Computed values

DyNiSi [Pnma] | PBE | volume 17.0 Å³/atom
ZrTi2NbSi8 [Pm], +1% uniaxial strain along [100] | PBE | volume 15.2 Å³/atom
AgOsTaZn [No. 99], at 8 GPa | PBEsol | lattice constant a 3.280 Å | lattice constant c 5.551 Å | density 15.14 g/cm³ | mean distance to the nearest neighbour 2.536 Å | mean distance from the Ag site to its 14 nearest neighbours 2.926 Å
β-N4Si3, +2% biaxial strain in (10-10), no Poisson relaxation | PBE | mean electron mass 0.50 m_e; vs lab value: N4Si3 (amorphous): electron mass = 0.5 m_e (film, approximate value)
Ge3Ru2 [No. 139] | PBE | calculated band gap 0.00 eV; vs lab value: Ge3Ru2 (high-temperature, P-4c2): band gap = 0.34 eV (thermal gap)
MoS4Sn [No. 187] | r2SCAN (remark: doubtful: it includes the strain energy of another functional's geometry) | energy of formation -0.50 eV/atom
CoSi [No. 194], starting prototype: wurtzite | r2SCAN | density of states within about 0.2 eV of the Fermi level 0.773 states/eV per atom
NaNiO2 [P63/mmc] | PBE | volume 12.1 Å³/atom; vs lab value: NaNiO2 (C2/m): volume = 9.98 Å³/atom (diffraction)
AlAu2Sn [No. 187], uniaxially strained by -2.25% along [0001] | PW91 | density of states within about 0.2 eV of the Fermi level 0.297 states/eV per atom | mean Fermi velocity 10.46 10⁵ m/s | energy relative to the unstrained cell 4.183 meV/atom | uniaxial stress, positive in tension -2.830 GPa
IrMnPb2Y2 [No. 115] | PET-OMat-S (machine-learned potential) | elastic constant C44 18.56 GPa
InTe, sheet, biaxially strained in plane by +1% | PBE | mean distance to the nearest neighbour 2.859 Å | height between the outermost atoms 5.557 Å | shortest distance from In to its first shell of neighbours 2.823 Å | longest distance from In to its first shell of neighbours 2.894 Å
Se4TiZr [No. 119] | PBE | density of states within about 0.2 eV of the Fermi level 0.250 states/eV per atom
Nd2O4Zn [No. 139] | PBE | energy of formation -2.61 eV/atom
Br4GePb [No. 12], with the lattice vectors of PbGeCl4 | PBEsol (remark: doubtful) | hole mass (harmonic mean over directions) 0.885 m_e
O4SiTi [No. 14] | r2SCAN | mean electron mass 1.57 m_e
NiAs-type MnSb | PBE | net moment 1.60 μB/atom; vs lab value: saturation moment per atom = 1.75 μB